First-principles data

AuAlAsBr [Cc, No. 9], Al-site Ga, substituted fraction x = 1/8 by r²SCAN (remark: doubtful: it includes the strain energy of another functional's geometry) → substitution energy E_sub 0.56 eV
Nb2Mo3 [C2/m], (100) surface, 6.5 Å film by PBEsol (remark: doubtful: it includes the strain energy of another functional's geometry) → surface formation energy 3.46 J m⁻²
Sr2CaO3 [P-3m1, No. 164], neutral Ca vacancy, biaxially strained by -2.4% in the (0001) plane ({111} in cubic notation), cell of 24 atoms by PBE+D3(BJ) → net magnetic moment of the simulation cell (spin only) 2 Bohr magnetons, maximum site-projected spin moment 0.297 Bohr magnetons
PbSiGe2 [R3m, No. 160] by PET-MAD-S 1.6 (machine-learned potential) → bulk modulus B 55 GPa
B20 NiSi [P213], (001) surface, 4.5 Å film by r²SCAN → density of states N(E) averaged over approximately EF ± 0.2 eV 0.373 states/eV per atom
orthorhombic OsB2 [Pmmn, No. 59], neutral native B interstitial, supercell of 24 atoms by PBEsol → density of states N(E) averaged over approximately EF ± 0.4 eV 0.233 states/eV per atom
KCl, (110) facet, 8.8 Å thick film by LDA → ionisation energy 5.80 eV; vs expt.: KCl (Fm-3m): ionisation energy 8.6 eV (slow-electron absorption)
MgZnO2 [P3m1, No. 156], O-site N (next to 3 Mg and 1 Zn), substituted fraction x = 1/18 by WC → net magnetic moment of the simulation cell (spin only) 1 Bohr magnetons, maximum site-projected spin moment 0.620 Bohr magnetons